Calculated properties

NdOI [P4/nmm]; PBE+D3(BJ); largest on-site spin moment: 2.873 Bohr magnetons
ramsdellite MnO2 (100) [Pnma], 18.1-Å-thick slab; DFT (LDA) (remark: not the ground state); net spin moment: 1.00 Bohr magnetons per atom
LuNbO4 [P2/c], (001) surface, 5.2 Å film; DFT-PBEsol; average nearest-neighbour interatomic distance: 1.914 angstrom; distance between the top and bottom atomic planes of the slab: 4.496 angstrom; shortest interatomic distance d_min: 1.836 angstrom
Li1 Sb1 Se2 [P4/nmm], 2D sheet, 1L; PBE+D3; energy of cleavage: 0.60 J/m^2
La2PtAu intermetallic [Amm2]; DFT-PBEsol; heat of formation: -0.93 eV/atom
aluminum gallium phosphide AlGaP2 [Cm]; DFT-PBE; hole effective mass mh* harmonically averaged over directions: 0.298 m₀
Cd4 Mg2 S1 Te5 [Cm]; PBE+D3(BJ); calculated band gap Eg: 0.93 eV
CuPt-ordered In2AsSb [R3m], (11-20) surface, 4.5 Å film; DFT-PBEsol; E_vac − E_CBM: 3.71 eV
C1 N1 V2 (110) [P4/mmm], 8.3-Å-thick slab; DFT-PBE; electronic DOS in a window of about ±0.2 eV centered on the Fermi energy: 0.809 states/eV per atom
cobalt gold germanide CoAuGe2 [Pmn21], (100) surface plane, 3.6-Å-thick slab; DFT-PBE; electronic DOS in a window of about ±0.2 eV centered on the Fermi energy: 0.622 states/eV per atom
VO [R-3m], Mo substituting for V, 1 in 16; DFT-PBE; unit cell dimension a: 3.198 angstrom; lattice parameter c: 6.545 angstrom; mean dopant-site bond length (CN = 6): 2.205 angstrom; change in average atomic volume: 0.526 %
trigonal K2GeF6 (10-10), 4.9-Å-thick slab; HSE06@PBE; ionisation energy: 8.95 eV
C3 Si2 Sn1 [P3m1]; PBE0@PBE; calculated largest Eg near the Fermi energy: 2.192 eV; calculated highest occupied to lowest unoccupied eigenvalue gap: 2.192 eV
Ge1 Pd1 Pt1 Si1 (100) [Pmn21], 7.1-Å-thick slab; DFT-PBEsol; average nearest-neighbour interatomic distance: 2.405 angstrom; distance between the top and bottom atomic planes of the slab: 5.493 angstrom; shortest interatomic distance d_min: 2.337 angstrom
bismuth sulfide Bi2S3, S-site P (P_S) (3-fold site) in a sheet, doped with 8.33% phosphorus; DFT-PBEsol; total spin magnetic moment of the cell: 0.999 Bohr magnetons; largest on-site spin moment: 0.131 Bohr magnetons
O2 S1 Te1 Zr2 (100) [P21], 5.8-Å-thick slab; HSE06@PBE; calculated direct band gap: 2.075 eV
beta-Ga2O3 [C2/m], (100) surface, 6.1 Å film; PBE+D3; calculated band gap Eg: 1.99 eV; vs measured: bulk Ga2O3 (β, C2/m): optical gap 4.7 eV (single crystal, (100) face, UV transmission)
BaAgAs [P63/mmc], Si substituting for As, 1 in 8; DFT (LDA) (remark: doubtful); total spin magnetic moment of the cell: 0.104 Bohr magnetons; largest on-site spin moment: 0.009 Bohr magnetons
PtNiCuAl2 intermetallic [P3m1], (11-20) surface plane, 8.1-Å-thick slab; DFT-PBEsol; surface formation energy: 1.68 J/m^2
alpha-SnSe [Pnma], 2D sheet, 2 ML; DFT (LDA); E_vac − E_CBM: 3.91 eV; vs measured: SnSe (orthorhombic (GeS-type, Pnma)): electron affinity 4.03 eV ((100) face, photoemission plus optical absorption)
HfPtS4 [P2/m], sheet, 2 layers; HSE06@PBE (remark: doubtful: the cells may differ in a second way, such as a distortion that only some of them made, so their differences needn't come from the stated change); calculated band gap Eg: 1.66 eV
zinc-blende ZnS [F-43m], O substituting for S, 1 in 16; DFT-r2SCAN; substitution energy: -0.75 eV
silver indium telluride AgInTe2 [R3m], neutral Ag antisite on the In site (Ag_In), supercell size: 28 atoms, reference: pure elements; PET-OMAD-S (machine-learned potential); E_form: 0.75 eV
yttrium scandium nitride YSc4N5 [R-3m], neutral N self-interstitial (N_i), supercell size: 30 atoms, reference: pure elements; DFT-PBEsol; E_form: 2.90 eV